First-principles data

| formula | symmetry | system | measured | theory | remark | result |
|---|---|---|---|---|---|---|
| NaCl-type NaI | - | - | volume 33.90 Å³/atom (diffraction) | B3LYP | - | volume 35.7 Å3/atom |
| β-FeSO4 | - | - | a = 8.704, b = 6.801, c = 4.787 Å (293 K, diffraction, on the paper's own axes) | revPBE+D3 | D3 may have made this false | a-axis lattice constant 8.775 Å; lattice parameter b 6.803 Å; c 4.822 Å |
| Fe2Se3O9 | P6_3/m, #176 | - | a = 7.872, c = 7.326 Å (293 K, diffraction) | HSE06+D3 | D3 may have made this false | a-axis lattice constant 7.838 Å; c 7.304 Å |
| α-Sc | - | - | bulk modulus 56.6 GPa (α, close-packed hexagonal, 300 K) | HSE06+D3 | - | bulk modulus B 64 GPa |
| L21 VRu2Ge | - | - | - | DFT (r2SCAN) | - | volume 13.4 Å3/atom |
| WCaSr2O6 | P2_1/c, #14 | - | volume 13.84 Å³/atom (293 K, diffraction) | optB88-vdW | - | volume 14.0 Å3/atom |
| filled skutterudite Os4CeP12 | - | - | - | DFT (LDA) | - | volume 15.1 Å3/atom |
| LiGaO2 | Pna21 | - | volume 10.75 Å³/atom (diffraction) | rVV10 | - | volume 11.1 Å3/atom |
| ilmenite TiFeO3 | R-3, #148 | - | volume 10.53 Å³/atom (diffraction) | hybrid DFT (HSE06) | - | volume 10.5 Å3/atom |
| cubic VN | - | - | - | BLYP | in its own antiferromagnetic order | magnetic moment per atom 0.00 μ_B/atom |
| kesterite-type ZnCu2GeSe4 | - | geometry optimized with r2SCAN | band gap 1.38 eV (powder, diffuse reflectance) | r2SCAN0 | - | calculated VBM–CBM gap 1.88 eV |
| Al5Er3O12 garnet | - | - | a = 11.993 Å (garnet) | revPBE | - | a-axis lattice constant 12.123 Å |
| tetragonal zircon VBiO4 | I4_1/amd, #141 | - | - | revPBE+D3 | - | G_iso 34.1 GPa; isotropic modulus of elasticity E 93.3 GPa; Poisson's ratio of a randomly oriented polycrystal 0.367; stiffness matrix element C11 200 GPa; stiffness matrix element C12 39.3 GPa; stiffness matrix element C13 83.6 GPa |
| β-pyrochlore Os2CsO6 | - | - | - | PBE+D3 | - | volume 14.7 Å3/atom |
| scheelite-type CaMoO4 | I41/a | - | - | r2SCAN+rVV10 | - | cohesive energy per atom 6.06 eV atom⁻¹ |
| paraelectric SbSI | Pnma | - | - | HSE06+D3, Reuss's bound, as under hydrostatic pressure | - | bulk modulus B 24 GPa |
| TaCaO2N | Pmc2_1, #26 | geometry optimized with r2SCAN | TaCaO2N (perovskite, Pnma): band gap 2.4 eV | G0W0@HSE06 | - | calculated lowest direct bandgap 3.22 eV |
| orthorhombic MoO3 | - | - | formation enthalpy -745 kJ/mol (orthorhombic, 298 K) | hybrid DFT (HSE06) | it relaxed far from the starting structure | ΔEf -1.85 eV atom⁻¹ |
| alpha-Sn | - | - | zone-centre LO phonon 200 cm⁻¹ (298 K, semiconducting form) | PET-MAD, harmonic, on a structure that the potential relaxed and DFT didn't | the same as without the splitting, since it has no polar mode | maximum phonon frequency at Γ with the non-analytical term correction 180 cm-1 |
| famatinite-type Cu3SbSe4 | - | - | a = 5.645 Å (famatinite) | B3LYP | - | a-axis lattice constant 5.797 Å; c 11.559 Å |
| chalcopyrite AgFeSe2 | I-42d | - | - | DFT (PBEsol) | - | volume 22.6 Å3/atom |
| La4FeSb2Se10 | Pbcm | - | - | DFT (r2SCAN) | - | Fe spin magnetic moment ms 3.25 μB |
| AlI3 | P2_1/c, #14 | - | formation enthalpy -313.8 kJ/mol (298.15 K, evaluated thermochemical table) | PET-MAD (a learned potential that was trained on r2SCAN), at its own relaxed structure and not DFT's | - | ΔEf -0.77 eV atom⁻¹ |
| rock-salt AgBr | - | - | formation enthalpy -100.4 kJ/mol, or -0.5203 eV/atom (298.15 K) | DFT (r2SCAN) | - | ΔEf -0.46 eV atom⁻¹ |